Simulation summary

1. Ni2Si (Fm-3m), (111) surface, 15.2 Å film: HSE workfunction 4.55 eV; vs expt.: Ni2Si (Pnma): work function = 4.94 eV
2. Co5Ni7B4 (P1): HISS (remark: doubtful: it includes the strain energy of another functional's geometry) enthalpy of mixing ΔH_mix from the I4̄2m end members Ni₃B and Co₃B -86.32 meV atom⁻¹
3. rhombohedral Ag₃AuIn₄O₈ (R3̄m, #166): SevenNet-l3i5+D3(BJ) (machine-learned potential) elastic-constant Debye temperature TD 266.0 K
4. tetragonal TiMo₇ (P4/mmm, #123): HSE electronic DOS in a window of about ±0.4 eV centered on the Fermi energy 0.420 states/eV per atom
5. monoclinic Ca₂MnSnSe₄ (P2/m, #10), neutral missing selenium atom (v_Se) (next to 3 Ca, 1 Mn and 2 Sn), 32-atom host supercell, chemical potentials taken from the elemental phases: r²SCAN+rVV10 (remark: doubtful: it includes the strain energy of another functional's geometry) defect formation enthalpy ΔHf 3.62 eV
6. Y3NiGa3Si2 (P-62m): r²SCAN+rVV10 formation energy -0.76 eV/atom
7. MgZrAg, film, in (110) orientation,, thickness ≈ 12 Å, indices referred to the ordered cell: r²SCAN electronic DOS in a window of about ±0.2 eV centered on the Fermi energy 0.712 states/eV per atom
8. Y5Bi4Se (I4/m), (110) surface, 20.6 Å film: r²SCAN+SOC electronic DOS in a window of about ±0.2 eV centered on the Fermi energy 0.292 states/eV per atom
9. monoclinic Hf₂TeSeH₂I₂ (Pm, #6): MACE-MPA-0+D3(BJ) (machine-learned potential) enthalpy of mixing ΔH_mix from the R3m end members HfTeHI and HfSeHI 4.529 meV atom⁻¹
10. monoclinic LuSbI₆ (C2, #5), two-dimensional structure, 2 ML: HSE06+D3 cleavage energy 0.12 J m⁻²
11. orthorhombic NbV₄Ru (Amm2, #38): r²SCAN volumetric mass density 7.857 g/cm³, nearest-neighbor distance averaged over all atoms 2.569 Å, unit-cell edge length a 3.019 Å, unit-cell parameter b 4.345 Å, lattice constant c 12.82 Å, average nearest-neighbor distance around Nb (CN = 8) 2.661 Å
12. tetragonal ScPd₁₄Ag (P4/mmm, #123), neutral missing palladium atom (v_Pd) (site 2 of 5), cell size N_atoms = 32: HSE electronic DOS in a window of about ±0.4 eV centered on the Fermi energy 0.798 states/eV per atom
13. Sc5Ru4In (P4/mmm), (101) surface, 9.4 Å film: vdW-DF2 (remark: doubtful: it includes the strain energy of another functional's geometry) surface energy 1.74 J m⁻²
14. tetragonal MgAl₂Se₄ (P4̄2m, #111), neutral missing magnesium atom (v_Mg), cell size N_atoms = 28: r²SCAN mean outward relaxation of the nearest neighbours around the defect -0.338 Å, maximum atomic displacement in the host lattice 0.500 Å
15. tetragonal NiTi (I4/mmm, #139): EAM (force field) (remark: doubtful) average volume per atom 14.1 A^3/atom; vs expt.: NiTi (P21/m): volume = 13.64 Å³/atom (diffraction)
16. tetragonal BeO (beryllium oxide) (P4₂/mnm, #136), hydrogen incorporated on the oxygen sublattice (H_O), site fraction 1/32: HSE (remark: doubtful: it includes the strain energy of another functional's geometry) substitutional energy 9.18 eV
17. W2Ru4IrPt (Amm2): GGA-PBEsol electronic DOS in a window of about ±0.4 eV centered on the Fermi energy 0.568 states/eV per atom, G_VRH 208.1 GPa, aggregate Young's modulus Y (VRH) 520.9 GPa, frequency of the highest optical mode at Γ in the computed cell 249.8 cm-1, enthalpy of mixing ΔH_mix from the Cmcm end members WRu₂Ir and WRu₂Pt -2.885 meV atom⁻¹, Poisson's ratio (Hill) 0.252
18. GaAl3B2P6 (C2), neutral Al-on-P antisite (next to 2 Al and 2 B), 36-atom cell, from the pure elements: HSE (remark: doubtful: it includes the strain energy of another functional's geometry) defect formation enthalpy ΔHf 2.51 eV
19. monoclinic ordered CsI₁.₅Br₀.₅ (Cm, #8): CAM-B3LYP (remark: doubtful: the cell and its end members may not have kept one structure) enthalpy of mixing ΔH_mix from the C2/m end members CsBr₂ and CsI₂ -27.49 meV atom⁻¹
20. rhombohedral NbSe₂H (R3m, #160): PET-MAD-S 1.6+D3(BJ) (machine-learned potential) bulk modulus 45 GPa
21. rhombohedral Sc₄Co₂Au (R3̄m, #166), (0001)-oriented surface, film thickness 14.2 Å: HSE workfunction 2.80 eV
22. tetragonal Fe₄Rh₅Cu (P4/mmm, #123), (101)-oriented surface, film thickness 8.8 Å: r²SCAN+rVV10 magnetization M 1.90 μB/atom
23. BiSbGeO5 (Cm): HSE calculated energy gap 3.47 eV
24. rhombohedral Fe₃NiSi₄ (R3, #146), neutral nickel-on-iron antisite defect (Ni_Fe), cell size N_atoms = 32: r²SCAN mean outward relaxation of the nearest neighbours around the defect 0.007 Å, maximum atomic displacement in the host lattice 0.041 Å